* rhombohedral NaBiO$_2$ [R$\bar{3}$m, #166]: SevenNet-0 (machine-learned potential) polycrystalline shear modulus in the Voigt-Reuss-Hill approximation 30.11 GPa, Hill-averaged Young's modulus 77.56 GPa, elastic constant C$_{11}$ 122.3 GPa, elastic constant C$_{12}$ 41.42 GPa, elastic constant C$_{13}$ 33.60 GPa, elastic constant C$_{33}$ 93.16 GPa
* tetragonal ordered Sc$_{0.5}$In$_{0.5}$N [P4/mmm, #123]: DFT-LDA harmonic average of the effective mass of holes over crystal directions 0.496 m0, polycrystalline shear modulus in the Voigt-Reuss-Hill approximation 127.9 GPa, Hill-averaged Young's modulus 318.7 GPa, elastic constant C$_{11}$ 407.1 GPa, elastic constant C$_{12}$ 94.94 GPa
* InGaO3 [Cm]: DFT (PBE) effective mass of electrons 0.29 m0
* orthorhombic ordered W$_{0.5}$Mo$_{0.5}$ [Cmme, #67], (001) in-plane biaxial strain of -0.75%: EAM (force field) elastic strain energy 2.893 meV atom⁻¹, mean biaxial stress (tension positive) -3.971 GPa
* MoSSe, two-dimensional (2D) nanosheet: DFT (PBEsol) calculated minimum direct band gap 1.700 eV
* orthorhombic CoMnNiO$_4$ [Imma, #74]: PBE+U maximum spin magnetic moment on a single atom 3.210 μB
* hexagonal BaSrMn$_2$O$_6$ [P$\bar{6}$m2, #187], uniaxial [1$\bar{1}$00] strain of +1.2%: r2SCAN meta-GGA (remark: not the ground state) unit-cell parameter a 5.633 Å, lattice parameter c 4.857 Å, mass per unit volume 5.405 g/cm³, mean nearest-neighbour distance 2.079 Å, minimum first-shell coordination distance d$_{min}$ of Mn 1.900 Å, longest Mn–neighbour distance in the first coordination sphere 1.904 Å
* ilmenite-type MgGeO$_3$: PBE+D3(BJ) (remark: doubtful: it includes the strain energy of another functional's geometry) formation enthalpy -2.2 eV/atom; vs measured: MgGeO3 (phase not stated): formation enthalpy = -1208.3 kJ/mol (298 K)
* hexagonal YTe [P$\bar{6}$m2, #187], (0001) in-plane biaxial strain of +1.5%: DFT (PBE) cell volume per atom 30 Å^3/atom; vs measured: unstrained YTe (Fm-3m): volume = 28.57 Å³/atom (diffraction)
* orthorhombic Te$_2$MoO$_9$ [Cmmm, #65]: DFT (PBEsol) (remark: doubtful) cell volume per atom 15 Å^3/atom
* trigonal TaW$_2$N$_3$ [P$\bar{3}$m1, #164], under an applied pressure of 9 GPa: DFT (PBEsol) DOS within ~0.2 eV of E$_F$ 0.464 states/eV per atom
* orthorhombic Ba$_2$InSbS$_5$ [Cmc2$_1$, #36], in the unit cell of Ba$_2$InSbSe$_5$: HSE06@PBE calculated E$_{gap}$ 1.7 eV